formula, space group, theory, lowest zone-center optical phonon frequency from r2SCAN (imaginary modes shown as negative) [cm^-1], r2SCAN maximum zone-center phonon frequency without the nonanalytic correction [cm^-1], "lowest cell-doubling phonon frequency (r2SCAN, negative if imaginary) [cm^-1]", "r²SCAN minimum phonon frequency (negative if imaginary, otherwise set to 0) [cm^-1]", ω_max (r2SCAN) [cm^-1], mode-averaged phonon frequency ω_avg from the r2SCAN meta-GGA [cm^-1], experiment
Cu8Ge3, P21/m, "r2SCAN+rVV10, harmonic", 46, 239, 25, 0, 239, 147, -
orthorhombic-I HfO2, Pbca, "r2SCAN, harmonic", 83, 784, 51, 0, 784, 369, HfO2 (P21/c): highest zone-centre phonon 773 cm⁻¹ (Raman scattering)
LiTi4N5, I4/m, "r2SCAN, harmonic", 173, 614, 142, 0, 681, 416, -
HgInAsSe, R3m, "r2SCAN+rVV10, harmonic", 24, 221, 17, 0, 229, 124, -